Simulation summary

crystal; symmetry; case; theory; remark; result; measured
Pd3Ag; Pm-3m; (111) surface, 4.5 Å film; r2SCAN+SOC; doubtful: it includes the strain energy of another functional's geometry; surface energy σ 1.40 J m⁻²; -
NaMg2AlSe4; I-42m; -; MACE-MPA-0 (machine-learned potential); -; "polycrystalline shear modulus in the Voigt-Reuss-Hill approximation 12.61 GPa; polycrystalline Young's modulus (Hill) 34.12 GPa; c11 56.01 GPa; c12 30.48 GPa; c13 34.24 GPa; c33 41.40 GPa"; -
cubic Fe₁₁Si₅; No. 221; cadmium substitutional on iron (next to 8 Fe), 1 in every 22 substituted; r2SCAN meta-GGA; -; "DOS within ~0.4 eV of EF 0.723 states/eV per atom; spin polarization near the Fermi level -40.76 %; total spin magnetic moment of the cell 42.8 Bohr magnetons; maximum atom-resolved spin moment 2.801 Bohr magnetons"; -
SrAgCu; -; (11-20) film, about 11 Å thick, with Au for the outermost Ag; DFT-LDA; -; workfunction 3.48 eV; -
PtCuAl; F-43m; -; HSE06 hybrid DFT; doubtful: it includes the strain energy of another functional's geometry; formation energy from the elements -0.50 eV/atom; -
orthorhombic Ga₉Cu₂Ca₃; No. 71; -; DFT (PBEsol); -; "DOS within ~0.4 eV of EF 0.273 states/eV per atom; polycrystalline shear modulus in the Voigt-Reuss-Hill approximation 36.76 GPa; polycrystalline Young's modulus (Hill) 92.70 GPa; VRH Poisson's ratio 0.261"; -
tetragonal Pd₄Mn(110) surface; No. 87; 4.3 Å thick layer; r2SCAN+SOC; not the ground state; net spin moment 1.05 μB/atom; -
layered perovskite TiSr₂O₄; -; copper substitutional on titanium, 1 in every 5 substituted; MS0; -; "calculated widest band gap in the vicinity of the Fermi level 1.402 eV; calculated electronic gap between occupied and empty levels 0.257 eV"; undoped TiSr2O4 (Ruddlesden-Popper n=1 layered perovskite, tetragonal, I4/mmm): band gap 3.33 eV (powder, UV-Vis diffuse reflectance)
Sr4CaS5; I4/mmm; (100) surface, 4.2 Å film; BLYP; doubtful: it includes the strain energy of another functional's geometry; surface energy σ 0.58 J m⁻²; -
orthorhombic NiCoRu; No. 25; -; DFT (PBEsol); -; formation energy from the elements 0.11 eV/atom; -
HfTiGe4; Amm2; (010) surface, 3.7 Å film; AM05; doubtful; workfunction 4.17 eV; -
orthorhombic Rb₂GeClBr₃; No. 71; -; DFT-LDA; -; average electron effective mass 0.19 mₑ; -
orthorhombic Ga₃In₄Sb₇; No. 44; neutral gallium vacancy (site 2 of 3), 28-atom supercell, referenced to the pure elements; r2SCAN meta-GGA; doubtful; E_f 2.48 eV; -
monoclinic SnIn₂(001) surface; No. 12; 6.5 Å thick layer; r2SCAN meta-GGA; -; surface energy σ 0.25 J m⁻²; -
trigonal GaCaLiF₆(11-20) surface; No. 149; 7.6 Å thick layer; r2SCAN+D3(BJ)-ATM+SOC; -; calculated band gap 6.12 eV; -
tetragonal AlIn₄CuSe₈; No. 111; -; BEEF-vdW; -; formation energy from the elements -0.56 eV/atom; -
tetragonal AlNiScN; No. 129; -; r2SCAN+rVV10; -; average volume per atom 12.7 A^3/atom; -
orthorhombic In₃P₂As; No. 25; -; GFN1-xTB (tight binding); -; average volume per atom 27.0 A^3/atom; -
rhombohedral SnBi₂SrO₆; No. 146; lead substitutional on tin, 1 in every 4 substituted; r2SCAN meta-GGA; -; "a 6.025 angstrom; length of lattice vector c 15.11 angstrom; average nearest-neighbor distance at the 6-coordinate dopant site 2.211 angstrom; volume change per atom 1.249 %"; -
Sr2CaIn2As4; C2/m; (110) surface, 8.1 Å film; HISS; doubtful: it includes the strain energy of another functional's geometry; surface energy σ 0.66 J m⁻²; -
4Hb-TaS₂; -; nitrogen substitutional on sulfur (site 1 of 2), 1 in every 24 substituted; r2SCAN+D3(BJ); -; "a 3.336 angstrom; length of lattice vector c 23.72 angstrom; average nearest-neighbor distance at the 3-coordinate dopant site 2.010 angstrom; volume change per atom -0.435 %"; -
InGa4Bi; P6/mmm; (11-20) surface, 9.5 Å film; r2SCAN meta-GGA; doubtful: it includes the strain energy of another functional's geometry; surface energy σ 0.32 J m⁻²; -
cubic InCoRhSc(110) surface; No. 216; 11.0 Å thick layer; r2SCAN+rVV10; doubtful; DOS within ~0.2 eV of EF 0.604 states/eV per atom; -
HfTi3Cr2Ir2; I4mm; -; DFT (PBEsol); -; calculated band gap 0.00 eV; -
Hf2Zr6CN7; P-1; -; HSE06 hybrid DFT; -; DOS within ~0.4 eV of EF 0.264 states/eV per atom; -
triclinic Zn₂Si₂Bi₃P; No. 1; -; DFT (PBEsol); -; "a 5.977 angstrom; b lattice parameter 6.077 angstrom; length of lattice vector c 7.209 angstrom; ρ 6.564 g cm⁻³; average nearest-neighbor distance 2.453 angstrom; average nearest-neighbor distance around P (CN = 4) 2.323 angstrom"; -
hexagonal ScLaO₃; No. 187; -; TPSS; doubtful: it includes the strain energy of another functional's geometry; formation energy from the elements -3.27 eV/atom; -
monoclinic Nb₃Ti₄; No. 11; neutral niobium vacancy (site 2 of 3), Nb-rich environment, 28 atoms per supercell; vdW-DF3-opt1; doubtful: it includes the strain energy of another functional's geometry; E_f 2.19 eV; -
monoclinic Sb₆SeTe₈; No. 12; -; HSE06+D3; -; "a 21.99 angstrom; b lattice parameter 4.225 angstrom; length of lattice vector c 10.50 angstrom; ρ 6.408 g cm⁻³; average nearest-neighbor distance 2.988 angstrom; angle β between the conventional lattice vectors a and c 103.5 deg"; -
tetragonal Ag₂ScO₄; No. 88; -; TM; doubtful: it includes the strain energy of another functional's geometry; formation energy from the elements -1.33 eV/atom; -
tetragonal La₂MgN₂(101) surface; No. 139; 10.8 Å thick layer; MS0; doubtful: it includes the strain energy of another functional's geometry; surface energy σ 1.00 J m⁻²; -
tetragonal PtTa; No. 123; -; r2SCAN meta-GGA; -; "a 2.804 angstrom; length of lattice vector c 4.101 angstrom; ρ 19.37 g cm⁻³; average nearest-neighbor distance 2.804 angstrom; minimum distance between any two atoms 2.804 angstrom"; -